TaWMoAs₃ (space group R3, #146), at the lattice parameters of TaWMoP₃; DFT (PBEsol) (remark: without LO-TO splitting); ω_max(Γ) 347 cm-1
BaPdNiSi (space group R3m, #160); DFT (PBEsol) (remark: without LO-TO splitting); ω_max(Γ) 326 cm-1
MgHg₂S₃ (space group Cc, #9), [010] axis strained uniaxially by +3.6%; DFT (r2SCAN) (remark: without LO-TO splitting); ω_max(Γ) 339 cm-1
CdBe₅S₅Se (space group P3m1, #156); PET-OMAD-S (machine-learned potential) (remark: without LO-TO splitting); ω_max(Γ) 642 cm-1
Ti₄WCo₃ (space group P4/mmm, #123); DFT (r2SCAN) (remark: without LO-TO splitting); ω_max(Γ) 333 cm-1
Cs₂VI₃F (space group Immm, #71); DFT (PBEsol) (remark: without LO-TO splitting); ω_max(Γ) 282 cm-1
MgCd2ZnO4 (space group R3m), +5.4% shear strain between [0001] and [11-20]; DFT (PBEsol) (remark: without LO-TO splitting); ω_max(Γ) 587 cm-1
TlAlS2 (space group I-4m2); DFT (PBEsol) (remark: without LO-TO splitting); ω_max(Γ) 457 cm-1
Nb₄N₅ (space group I4/m, #87), +1.6% biaxial strain parallel to (001), zero out-of-plane strain; PET-MAD-S 1.6 (machine-learned potential) (remark: without LO-TO splitting); ω_max(Γ) 577 cm-1
Ti₂NiGa (space group P4/mmm, #123); DFT (PBEsol) (remark: without LO-TO splitting); ω_max(Γ) 243 cm-1
HfNb2Mo (space group P4/mmm), +1.5% shear strain between [001] and [100]; hybrid DFT (HSE06) (remark: without LO-TO splitting); ω_max(Γ) 227 cm-1
alpha-molybdenum monoboride, under biaxial strain of +1.6% in the (100) plane; DFT (r2SCAN) (remark: without LO-TO splitting); ω_max(Γ) 680 cm-1
Ag₂Mg₂In₂TeSe₅ (space group P1, #1); PET-OMat-S (machine-learned potential) (remark: without LO-TO splitting); ω_max(Γ) 279 cm-1
AgTaSe₃ (space group Cmcm, #63); DFT (PBEsol) (remark: without LO-TO splitting); ω_max(Γ) 247 cm-1
SrIrNiP₂ (space group I-4m2, #119); MACE-MPA-0 (machine-learned potential) (remark: without LO-TO splitting); ω_max(Γ) 311 cm-1
Ir2Ru (space group Immm); DFT (PBEsol) (remark: without LO-TO splitting); ω_max(Γ) 179 cm-1
PrAuSi (space group P6₃mc, #186); PET-OMat-S (machine-learned potential) (remark: doubtful; without LO-TO splitting); ω_max(Γ) 289 cm-1
Ta₃HfW₂ (space group P4/mmm, #123); HSE12 (remark: without LO-TO splitting); ω_max(Γ) 195 cm-1
KGaGeS4 (space group I-4); DFT (PBEsol) (remark: without LO-TO splitting); ω_max(Γ) 384 cm-1
BaRh2Si (space group R-3m); DFT (PBEsol) (remark: without LO-TO splitting); ω_max(Γ) 334 cm-1
Mn₆N (space group P-31m, #162), under biaxial strain of -1.6% in the (0001) plane; hybrid DFT (HSE06) (remark: without LO-TO splitting); ω_max(Γ) 675 cm-1
B2 PdIn, under biaxial strain of -1% in the (111) plane; DFT (PBEsol) (remark: without LO-TO splitting); ω_max(Γ) 156 cm-1
B1 indium nitride, [111] axis strained uniaxially by -0.5%; GFN1-xTB (tight binding) (remark: without LO-TO splitting); ω_max(Γ) 258 cm-1 [observed: InN (F-43m): highest zone-centre phonon 457 cm⁻¹ (film, Raman scattering)]
InAl₂BN₄ (space group P-42m, #111), [001] axis strained uniaxially by +3.6%; DFT (r2SCAN) (remark: without LO-TO splitting); ω_max(Γ) 757 cm-1
In4Se5S (space group Cm), -1.2% uniaxial strain along [010]; PET-OMat-S+D3(BJ) (machine-learned potential) (remark: without LO-TO splitting); ω_max(Γ) 280 cm-1
BaCdGa (space group P6₃/mmc, #194); DFT (r2SCAN) (remark: without LO-TO splitting); ω_max(Γ) 138 cm-1
cesium hydrosulfide (CsHS) (space group P2₁/m, #11), under biaxial strain of +0.5% in the (010) plane; DFT (PBEsol) (remark: without LO-TO splitting); ω_max(Γ) 2568 cm-1
Fe₅Ga (space group C2/m, #12), [010] axis strained uniaxially by +2.4%; DFT (PBEsol) (remark: without LO-TO splitting); ω_max(Γ) 332 cm-1
Mg4Se3Te (space group Cm), +0.5% uniaxial strain along [010]; DFT (PBEsol) (remark: without LO-TO splitting); ω_max(Γ) 302 cm-1
B4 zinc oxide, under biaxial strain of -1.2% in the (10-10) plane; DFT (LDA) (remark: without LO-TO splitting); ω_max(Γ) 558 cm-1 [observed: ZnO (P63mc): highest zone-centre phonon 552 cm⁻¹ (the silent B1 mode, at 10 K, by inelastic neutron scattering, on a single crystal)]
chalcopyrite magnesium germanium arsenide, at p = 4.5 GPa; DFT (PBEsol) (remark: without LO-TO splitting); ω_max(Γ) 317 cm-1
Sc₃PtGa₅ (space group P-62m, #189); DFT (PBEsol) (remark: without LO-TO splitting); ω_max(Γ) 250 cm-1